r²SCAN run on U4BeSi3 (Pmmn) finished: volume = 17.8 Å³ per atom
PBE run on RbMoF6 (P42/mcm) finished: volume = 19.6 Å³ per atom
PBE run on Y2MgGeO6 (P21/c), spin polarisation off finished: volume = 11.3 Å³ per atom
r2SCAN+U+rVV10 run on Na2CrCl4 (P21/c) finished: volume = 22.0 Å³ per atom [experimental value: volume = 22.69 Å³/atom (diffraction)]